{"formula": "Ga₄Al₃P₄As₃", "sg": "Imm2, No. 44", "xc": "PET-OMat-S (machine-learned potential)", "remark": "without LO-TO splitting", "maximum zone-center phonon frequency (no LO-TO splitting) [cm^-1]": 441}
{"formula": "Ti₅Te₄", "sg": "I4/m, No. 87", "case": "P = 1 GPa", "xc": "PET-OMAD-S (machine-learned potential)", "mean atomic volume [Å³ per atom]": 20.5, "experimental value": "Ti5Te4 (I4/m) at ambient pressure: volume 21.65 Å³/atom (diffraction)"}
{"formula": "TiFeN", "sg": "P4/nmm, No. 129", "case": "magnetic configuration: parallel", "xc": "sX-LDA", "maximum atom-resolved spin moment [μ_B]": 3.552}
{"formula": "orthorhombic iron disilicide", "case": "P = 6 GPa", "xc": "r²SCAN+rVV10", "directional harmonic mean hole mass ⟨1/mh*⟩⁻¹ [m0]": 0.272, "experimental value": "FeSi2 (Cmce) at ambient pressure: hole mass 0.9 m_e (multi-band fit to Udono's measured conductivity)"}
{"formula": "carbonyl sulfide", "sg": "R3m, No. 160", "case": "P = 6 GPa", "xc": "rVV10", "mean atomic volume [Å³ per atom]": 15.2}
{"formula": "Y₃IrAl₃SnGe", "sg": "P6̄, No. 174", "xc": "SOGGA", "DOS near EF (about ±0.2 eV) [states/eV per atom]": 0.265}
{"formula": "C₁₄H₁₀N₄O₄", "sg": "P1̄, No. 2", "xc": "MS0", "calculated bandgap [eV]": 3.28}
{"formula": "FeMnSe₃", "sg": "P2₁/m, No. 11", "xc": "PBEsol+DMFT", "maximum dynamically screened moment of a d shell in the paramagnetic state [μ_B]": 3.487, "maximum instantaneous local moment of a d shell [μ_B]": 3.703}
{"formula": "Pt2CoAl3", "sg": "P4/mmm", "xc": "SCAN+rVV10", "calculated bandgap [eV]": 0.00}
{"formula": "Zn₅HgS₄Se₂", "sg": "P3m1, No. 156", "xc": "SevenNet-0 (machine-learned potential)", "VRH shear modulus G [GPa]": 22.65, "aggregate Young's modulus Y (VRH) [GPa]": 60.35, "C11 [GPa]": 91.38, "C12 [GPa]": 47.62, "C13 [GPa]": 39.02, "C33 [GPa]": 105.4}
{"formula": "Ti3NbSiC2", "sg": "Cmcm", "xc": "PBEsol", "formation energy per atom [eV atom⁻¹]": -0.84}
{"formula": "MgSn₃Zn₂O₆", "sg": "Cmm2, No. 35", "xc": "r²SCAN+D3(BJ)", "lattice parameter along the a axis [angstrom]": 5.446, "b-axis lattice constant [angstrom]": 16.34, "unit-cell parameter c [angstrom]": 4.669, "crystal density [g cm⁻³]": 4.854, "average nearest-neighbor distance [angstrom]": 2.034}
{"formula": "LaIrPd", "sg": "Imma, No. 74", "xc": "PBEsol", "lowest zone-centre optic mode frequency (negative when imaginary) [cm^-1]": 49.36}
{"formula": "MgPb₂ZnTe₄", "sg": "I4̄, No. 82", "xc": "r2SCAN", "formation energy per atom [eV atom⁻¹]": -0.50}
{"formula": "WTi2Al3", "sg": "Amm2", "xc": "r2SCAN", "lattice parameter along the a axis [angstrom]": 4.023, "b-axis lattice constant [angstrom]": 3.756, "unit-cell parameter c [angstrom]": 12.41, "crystal density [g cm⁻³]": 6.382, "average nearest-neighbor distance [angstrom]": 2.750, "minimum first-shell coordination distance d_min of W [angstrom]": 2.746}
{"formula": "CaF2-type nickel disilicide", "case": "ε_biax = +0.75% in the (001) plane", "xc": "GFN1-xTB (tight binding)", "remark": "without LO-TO splitting", "maximum zone-center phonon frequency (no LO-TO splitting) [cm^-1]": 210}
{"formula": "CBrN", "sg": "I4mm, No. 107", "xc": "rVV10", "lowest zone-centre optic mode frequency (negative when imaginary) [cm^-1]": 134.8}
{"formula": "LaNiO₂", "sg": "P4/mmm, No. 123", "case": "[001] axis strained uniaxially by +1.6%", "xc": "PBEsol", "magnetization M [Bohr magnetons per atom]": 0.04}
{"formula": "HfTa4Mo", "sg": "Amm2", "xc": "PBEsol+DMFT", "maximum dynamically screened moment of a d shell in the paramagnetic state [μ_B]": 0.125, "maximum instantaneous local moment of a d shell [μ_B]": 1.734, "mass enhancement m*/m": 1.014}
{"formula": "SrMgTi₂N₄", "sg": "P4mm, No. 99", "xc": "PBEsol", "remark": "without LO-TO splitting", "maximum zone-center phonon frequency (no LO-TO splitting) [cm^-1]": 839}
{"formula": "CuCd₂GaS₄", "sg": "I4̄2m, No. 121", "case": "[001] axis strained uniaxially by -1%", "xc": "HSE06", "lattice parameter along the a axis [angstrom]": 5.627, "unit-cell parameter c [angstrom]": 11.15, "crystal density [g cm⁻³]": 4.574, "average nearest-neighbor distance [angstrom]": 2.366, "minimum first-shell coordination distance d_min of S [angstrom]": 2.298, "maximum first-shell bond length around sulfur [angstrom]": 2.530}
{"formula": "SrNi₂P₂", "sg": "I4/mmm, No. 139", "xc": "mBEEF", "calculated bandgap [eV]": 0.00, "experimental value": "SrNi2P2 (Immm): band gap 0 eV (a metal, no gap)"}
{"formula": "Re4S2Te3Se3", "sg": "Pm", "xc": "LDA", "DOS near EF (about ±0.4 eV) [states/eV per atom]": 0.327}
{"formula": "C₃H₅N₃O₈", "sg": "Cmc2₁, No. 36", "xc": "GW (G0W0@r²SCAN)", "calculated bandgap [eV]": 7.49}
{"formula": "bcc strontium", "xc": "WC", "DOS near EF (about ±0.2 eV) [states/eV per atom]": 0.860, "mean carrier speed at the Fermi energy [10⁵ m/s]": 3.280, "VRH shear modulus G [GPa]": 9.39, "aggregate Young's modulus Y (VRH) [GPa]": 23.39, "Hill-averaged Poisson ratio": 0.245, "experimental value": "Sr (Fm-3m): shear modulus 6.03 GPa, Young's modulus 15.7 GPa; Sr (fcc, Fm-3m): Poisson's ratio 0.28 (polycrystal, derived from measured elastic moduli)"}
{"formula": "ordered Ta₀.₅Nb₀.₅Ir₅", "sg": "C2/m, No. 12", "xc": "r2SCAN", "DOS near EF (about ±0.4 eV) [states/eV per atom]": 0.633, "VRH shear modulus G [GPa]": 213.4, "aggregate Young's modulus Y (VRH) [GPa]": 531.4, "Hill-averaged Poisson ratio": 0.245, "polycrystalline longitudinal sound velocity [km s⁻¹]": 5.521, "isotropic aggregate VS [km s⁻¹]": 3.208}
{"formula": "Cs₂CuAsCl₆", "sg": "Fm3̄m, No. 225", "xc": "r2SCAN", "mean atomic volume [Å³ per atom]": 26.1}
{"formula": "SrZrFe₄Ge₄", "sg": "C2/m, No. 12", "case": "spin-unpolarized", "xc": "LDA", "remark": "doubtful: it includes the strain energy of another functional's geometry", "energy relative to the ferromagnetically initialized state [meV per Fe atom]": 43.30}
{"formula": "InSc₂Al₄N₇", "sg": "R3m, No. 160", "case": "+2% (0001) biaxial strain, out-of-plane dimension fixed", "xc": "evGW0@r²SCAN", "calculated bandgap [eV]": 2.74}
{"formula": "HgZn₄S₂Se₃", "sg": "R3m, No. 160", "case": "-2.4% (101̄0) biaxial strain, out-of-plane dimension fixed", "xc": "vdW-DF-cx", "calculated minimum direct energy gap [eV]": 1.007}
{"formula": "LiAg₂TaSe₄", "sg": "P222, No. 16", "xc": "PBEsol", "energy relative to the ordered P4̄2m structure [meV/atom]": 62.57}
{"formula": "CrV₂CN₂", "sg": "Fmmm, No. 69", "case": "ε_biax = +1% in the (001) plane", "xc": "r2SCAN", "remark": "doubtful", "DOS near EF (about ±0.4 eV) [states/eV per atom]": 0.512, "maximum atom-resolved spin moment [μ_B]": 1.998, "E(ε) − E(0) [meV/atom]": 2.947, "mean biaxial stress (tension positive) [GPa]": 4.917}